Calculated properties

Formula; Space group; lab value; Functional; Mean atomic volume [Å^3/atom]
OPtV₃; Pm3̄m; -; r2SCAN; 12.6
antifluorite Cl₆K₂Pt; -; volume 25.78 Å³/atom (295 K, diffraction); r2SCAN; 26.1
Rh4Ge4As2S7; Cmc21; -; PBEsol; 17.0
NaPSr; P6₃/mmc; -; r²SCAN+rVV10; 24.8